Computed values

DFT-HSE06 predicts that the (100) surface of Y2Sc2Ge2N (I4/mmm, tetragonal) (slab thickness = 6.4 Å) has a workfunction of 3.4 eV. r2SCAN+rVV10 gives LaFeO3 (Imma) a density of states within about 0.4 eV of the Fermi energy of 0.185 states/eV per atom, a spin polarization P close to the Fermi level of -32.14 % and a maximum spin magnetic moment on a single atom of 4.035 μB. Experiment gives LaFeO3 (Pnma) an ordered moment of 3.77 μB (powder, for Fe, time-of-flight neutron diffraction).